Simulation summary

| Compound | Symmetry | measured | Functional | Result |
|---|---|---|---|---|
| ScGe | Cmcm, No. 63 | - | DFT-r2SCAN | orientation-averaged linear expansion coefficient α(300 K) 11.4 ×10⁻⁶ K⁻¹; average linear thermal expansion coefficient between 300 and 1000 K 12.1 ×10⁻⁶ K⁻¹; coefficient of thermal expansion at room temperature in the full quasiharmonic approximation 12.0 ×10⁻⁶ K⁻¹; electronic contribution to the thermal expansion coefficient 0.1 ×10⁻⁶ K⁻¹; Gruneisen constant at room temperature 1.59; thermal pressure coefficient at room temperature 3.2 MPa/K |
| W | - | linear thermal expansion coefficient = 4.5 10⁻⁶/K (α, bcc), Grüneisen parameter = 1.62 (bcc) | DFT-r2SCAN | orientation-averaged linear expansion coefficient α(300 K) 4.2 ×10⁻⁶ K⁻¹; average linear thermal expansion coefficient between 300 and 1000 K 4.4 ×10⁻⁶ K⁻¹; coefficient of thermal expansion at room temperature in the full quasiharmonic approximation 4.3 ×10⁻⁶ K⁻¹; Gruneisen constant at room temperature 1.61; thermal pressure coefficient at room temperature 4.0 MPa/K; zero-point lattice expansion ΔV/V 0.16 % of volume |
| CuAs2O4 | P42/mbc | volume = 14.69 Å³/atom (diffraction), density = 4.49 g/cm³ (trippkeite, single crystal) | DFT-r2SCAN | orientation-averaged linear expansion coefficient α(300 K) 18.6 ×10⁻⁶ K⁻¹; Gruneisen constant at room temperature 0.73; thermal pressure coefficient at room temperature 1.6 MPa/K; zero-point lattice expansion ΔV/V 0.67 % of volume; equilibrium volume at room temperature 15.22 Å^3/atom; density ρ at room temperature 4.32 g/cm^3 |
| Ru2TiSi | Fm-3m | - | DFT-r2SCAN | orientation-averaged linear expansion coefficient α(300 K) 6.5 ×10⁻⁶ K⁻¹; average linear thermal expansion coefficient between 300 and 1000 K 7.1 ×10⁻⁶ K⁻¹; coefficient of thermal expansion at room temperature in the full quasiharmonic approximation 6.7 ×10⁻⁶ K⁻¹; Gruneisen constant at room temperature 1.85; thermal pressure coefficient at room temperature 5.1 MPa/K; zero-point lattice expansion ΔV/V 0.40 % of volume |
| Pd2Si | P-62m | linear thermal expansion coefficient = 15.5 10⁻⁶/K, volume = 13.94 Å³/atom (diffraction) | DFT-r2SCAN | orientation-averaged linear expansion coefficient α(300 K) 13.4 ×10⁻⁶ K⁻¹; coefficient of thermal expansion at room temperature in the full quasiharmonic approximation 15.2 ×10⁻⁶ K⁻¹; Gruneisen constant at room temperature 2.73; thermal pressure coefficient at room temperature 7.4 MPa/K; zero-point lattice expansion ΔV/V 0.47 % of volume; equilibrium volume at room temperature 14.30 Å^3/atom |
| delafossite LaCuO2 | - | - | DFT-r2SCAN | orientation-averaged linear expansion coefficient α(300 K) 3.6 ×10⁻⁶ K⁻¹; average linear thermal expansion coefficient between 300 and 1000 K 4.6 ×10⁻⁶ K⁻¹; coefficient of thermal expansion at room temperature in the full quasiharmonic approximation 3.7 ×10⁻⁶ K⁻¹; Gruneisen constant at room temperature 0.59; thermal pressure coefficient at room temperature 1.1 MPa/K; zero-point lattice expansion ΔV/V 0.50 % of volume |
| Sr3Ga3SbSi2O14 | P321, No. 150 | - | DFT-r2SCAN | orientation-averaged linear expansion coefficient α(300 K) 6.2 ×10⁻⁶ K⁻¹; average linear thermal expansion coefficient between 300 and 1000 K 7.5 ×10⁻⁶ K⁻¹; coefficient of thermal expansion at room temperature in the full quasiharmonic approximation 6.4 ×10⁻⁶ K⁻¹; Gruneisen constant at room temperature 0.89; thermal pressure coefficient at room temperature 2.0 MPa/K; zero-point lattice expansion ΔV/V 0.65 % of volume |
| Ti2GaC MAX phase | P63/mmc, No. 194 | - | DFT-r2SCAN | orientation-averaged linear expansion coefficient α(300 K) 7.5 ×10⁻⁶ K⁻¹; average linear thermal expansion coefficient between 300 and 1000 K 8.5 ×10⁻⁶ K⁻¹; coefficient of thermal expansion at room temperature in the full quasiharmonic approximation 7.7 ×10⁻⁶ K⁻¹; Gruneisen constant at room temperature 1.35; thermal pressure coefficient at room temperature 3.3 MPa/K; zero-point lattice expansion ΔV/V 0.56 % of volume |
| bixbyite-type Fe2O3 | - | Fe2O3 (corundum, R-3c): linear thermal expansion coefficient = 12.3 10⁻⁶/K; Fe2O3 (hematite, R-3c): Grüneisen parameter = 1.99 (298 K) | r2SCAN+U | orientation-averaged linear expansion coefficient α(300 K) 7.4 ×10⁻⁶ K⁻¹; average linear thermal expansion coefficient between 300 and 1000 K 8.9 ×10⁻⁶ K⁻¹; coefficient of thermal expansion at room temperature in the full quasiharmonic approximation 7.6 ×10⁻⁶ K⁻¹; Gruneisen constant at room temperature 1.42; thermal pressure coefficient at room temperature 4.3 MPa/K; zero-point lattice expansion ΔV/V 0.76 % of volume |
| Ti5Si4 | Pnma, No. 62 | - | DFT-r2SCAN | orientation-averaged linear expansion coefficient α(300 K) 8.1 ×10⁻⁶ K⁻¹; average linear thermal expansion coefficient between 300 and 1000 K 9.2 ×10⁻⁶ K⁻¹; coefficient of thermal expansion at room temperature in the full quasiharmonic approximation 8.4 ×10⁻⁶ K⁻¹; electronic contribution to the thermal expansion coefficient 0.1 ×10⁻⁶ K⁻¹; Gruneisen constant at room temperature 1.50; thermal pressure coefficient at room temperature 3.6 MPa/K |
| ZrO2 | Pca21, No. 29 | ZrO2 (phase not stated): linear thermal expansion coefficient = 10 10⁻⁶/K (technical ceramic) | DFT-r2SCAN | orientation-averaged linear expansion coefficient α(300 K) 7.6 ×10⁻⁶ K⁻¹; average linear thermal expansion coefficient between 300 and 1000 K 8.8 ×10⁻⁶ K⁻¹; coefficient of thermal expansion at room temperature in the full quasiharmonic approximation 7.9 ×10⁻⁶ K⁻¹; Gruneisen constant at room temperature 1.64; thermal pressure coefficient at room temperature 4.5 MPa/K; zero-point lattice expansion ΔV/V 0.68 % of volume |
| WTe2 | Pmn21 | - | r2SCAN+rVV10 | orientation-averaged linear expansion coefficient α(300 K) 6.6 ×10⁻⁶ K⁻¹; average linear thermal expansion coefficient between 300 and 1000 K 6.5 ×10⁻⁶ K⁻¹; coefficient of thermal expansion at room temperature in the full quasiharmonic approximation 6.9 ×10⁻⁶ K⁻¹; electronic contribution to the thermal expansion coefficient -0.2 ×10⁻⁶ K⁻¹; Gruneisen constant at room temperature 0.39; thermal pressure coefficient at room temperature 0.58 MPa/K |
| ordered CdTe0.75Se0.25 | P-43m, No. 215 | - | r2SCAN+rVV10 | orientation-averaged linear expansion coefficient α(300 K) 4.4 ×10⁻⁶ K⁻¹; average linear thermal expansion coefficient between 300 and 1000 K 4.7 ×10⁻⁶ K⁻¹; coefficient of thermal expansion at room temperature in the full quasiharmonic approximation 4.6 ×10⁻⁶ K⁻¹; Gruneisen constant at room temperature 0.49; thermal pressure coefficient at room temperature 0.59 MPa/K; zero-point lattice expansion ΔV/V 0.27 % of volume |
| 3R-CuScO2 | - | - | DFT-r2SCAN | orientation-averaged linear expansion coefficient α(300 K) 3.8 ×10⁻⁶ K⁻¹; average linear thermal expansion coefficient between 300 and 1000 K 5.3 ×10⁻⁶ K⁻¹; coefficient of thermal expansion at room temperature in the full quasiharmonic approximation 3.9 ×10⁻⁶ K⁻¹; Gruneisen constant at room temperature 0.63; thermal pressure coefficient at room temperature 1.6 MPa/K; zero-point lattice expansion ΔV/V 0.67 % of volume |
| alpha-V2O5 | Pmmn | linear thermal expansion coefficient = 17.2 10⁻⁶/K (303 to 902 K, X-ray powder diffraction), volume = 12.80 Å³/atom (292 K, diffraction), density = 3.36 g/cm³ (shcherbinaite, synthetic) | r2SCAN+rVV10 | orientation-averaged linear expansion coefficient α(300 K) 12.8 ×10⁻⁶ K⁻¹; Gruneisen constant at room temperature 0.73; thermal pressure coefficient at room temperature 1.7 MPa/K; zero-point lattice expansion ΔV/V 0.51 % of volume; equilibrium volume at room temperature 12.49 Å^3/atom; density ρ at room temperature 3.45 g/cm^3 |
| CuBS2 | I-42d, No. 122 | - | DFT-r2SCAN | orientation-averaged linear expansion coefficient α(300 K) 8.6 ×10⁻⁶ K⁻¹; average linear thermal expansion coefficient between 300 and 1000 K 10.2 ×10⁻⁶ K⁻¹; coefficient of thermal expansion at room temperature in the full quasiharmonic approximation 8.9 ×10⁻⁶ K⁻¹; Gruneisen constant at room temperature 1.33; thermal pressure coefficient at room temperature 3.1 MPa/K; zero-point lattice expansion ΔV/V 0.81 % of volume |